Calculated properties

At the r²SCAN level, Sn₂Mn (I4/mcm) shows a mean atomic volume of 21.5 Å³ per atom. Experimentally, it has a volume of 19.94 Å³/atom (157 K, diffraction).

According to HSE06, Pt₃Ti₃Ge₂C (I4̄m2) has a mean atomic volume of 16.3 Å³ per atom.

At the HISS level, SnNi₂Zr₂ (Cmmm) (+1.5% isotropic strain within the (010) plane) shows a mean atomic volume of 17.7 Å³ per atom. When unstrained SnNi2Zr2 (P4/mbm) is measured, the volume is 17.05 Å³/atom (diffraction).

At the PBEsol level, Ga₅N₄Sb (R3m) shows a mean atomic volume of 14.2 Å³ per atom.

According to PBEsol+D3(BJ), TlCu₄Ca (F4̄3m) has a mean atomic volume of 14.7 Å³ per atom.

According to MS-B86bl, ZnMgNi₃W (I4/mmm) has a mean atomic volume of 12.7 Å³ per atom.

At the rigid-ion Morse (force field) level, ZnMgO₂ (P3̄m1) shows a mean atomic volume of 9.3 Å³ per atom.

According to rVV10, VZrI₆ (P3̄1m) (pressure: 2 GPa) (remark: not the ground state) has a mean atomic volume of 33.9 Å³ per atom.

At the PBEsol level, SnHg₂GeAs₄ (I4̄2m) shows a mean atomic volume of 26.7 Å³ per atom.

According to MACE-MPA-0 (machine-learned potential), AlRh₂Ti (Fm3̄m) has a mean atomic volume of 14.2 Å³ per atom.

According to PBEsol, Zr8LiPdAg2 (I4/mmm) has a mean atomic volume of 20.1 Å³ per atom.

At the PBEsol level, ZnBa₂Te₂F₂ (P4̄m2) shows a mean atomic volume of 25.8 Å³ per atom.

According to PBEsol, Ti4PdAg (Cmmm) has a mean atomic volume of 16.1 Å³ per atom.

According to r²SCAN, SnBeBaO₄ (Cm) has a mean atomic volume of 16.0 Å³ per atom.

At the PET-OMat-S (machine-learned potential) level, Au2HgSnTeSe3 (Cm) shows a mean atomic volume of 30.3 Å³ per atom.

According to r²SCAN, Cd2HgSSe2 (Cmc21) has a mean atomic volume of 27.9 Å³ per atom.

According to GFN1-xTB (tight binding), C₄SiGe₃ (R3m) has a mean atomic volume of 13.1 Å³ per atom.

According to r²SCAN, PdAu2Zn2 (R-3m) (-1% biaxial strain in the (0001) plane) has a mean atomic volume of 15.3 Å³ per atom.

According to PBEsol, CdSr₂PAs (P2₁/m) has a mean atomic volume of 27.6 Å³ per atom.

At the LDA level, layered RhLiO₂ (R3̄m) shows a mean atomic volume of 9.1 Å³ per atom.

At the r²SCAN level, SrMgAu2Sn (I-4m2) shows a mean atomic volume of 24.2 Å³ per atom.

According to SevenNet-l3i5 (machine-learned potential), Ti₅ZrO₂ (Imm2) (remark: doubtful: the cells may differ in a second way, such as a distortion that only some of them made, so their differences needn't come from the stated change) has a mean atomic volume of 14.6 Å³ per atom.

According to LDA, SnPb₂F₈ (C2/m) has a mean atomic volume of 15.6 Å³ per atom.

At the PBEsol level, SnSrO₃ (Cmcm) (uniaxial [100] strain of -0.8%) shows a mean atomic volume of 13.1 Å³ per atom. Measurements on unstrained SnSrO3 (Pnma) find a volume of 13.07 Å³/atom (diffraction).